Calculated properties

[PBE+D3(BJ)] ordered InSe0.5S0.5 (P3m1, no. 156), two-dimensional crystal, 1 ML (remark: doubtful): electron affinity = 4.6 eV
[DFT (PBEsol)] Cd2PI (P3m1), (11-20) surface, 4.3 Å film: electron affinity = 3.4 eV
[DFT-LDA] HfZrBr4Cl4 (P2): Γ-point frequency of the computational cell's topmost phonon branch = 381.9 cm^-1
[GLLB-SC] ordered W0.5Mo0.5S1.5Se0.5 (Cm, no. 8), two-dimensional crystal, thickness of 2 layers: harmonic mean of the directional hole effective masses = 1.177 m₀
[DFT-LDA] K1 S2 Sb1 (C2/c, no. 15): theoretical direct band gap = 1.596 eV; vs expt.: band gap = 1.67 eV (polycrystal, 300 K, database entry flagged as not calculated)
[PBE+D3(BJ)] 2H-SnS2 (P-3m1), sheet, 1 layer: IP = 6.8 eV; vs expt.: SnS2 (P-3m1): ionisation energy = 6.44 eV (single crystal, 300 K, slight surface contamination, possible band bending, XPS)
[DFT-LDA] S1 Se1 Ta1 (R3m, no. 160): N(E) within ~0.2 eV of E_F = 0.583 states/eV per atom
[PET-OMAD-S (machine-learned potential)] C1 Si3 (P-4m2, no. 115), Ga_{Si} defect (next to 2 C), +1.2% biaxial strain in the (001) plane, 1/24 doping: energy of substitution = 0.2 eV
[r2SCAN meta-GGA] B4 Th1 Ti1 (Cmmm, no. 65), Lu_{Th} defect, 1 of 4 replaced: N(E) within ~0.4 eV of E_F = 0.330 states/eV per atom
[DFT (PBEsol)] beta-Ge3N4, neutral V_{Ge} defect, 28-atom host supercell (remark: doubtful): highest spin magnetic moment among all atomic sites = 0.356 Bohr magnetons
[MACE-MPA-0 (machine-learned potential)] ordered Sn0.25Ge0.25Si0.5O2 (C2, no. 5), neutral V_{O} defect (site 2 of 4), relative to the pure elements, supercell of 24 atoms: ΔE_f = 3.9 eV
[DFT-LDA] WSeTe (P-3m1), sheet, 3 layers: theoretical bandgap energy = 0.7 eV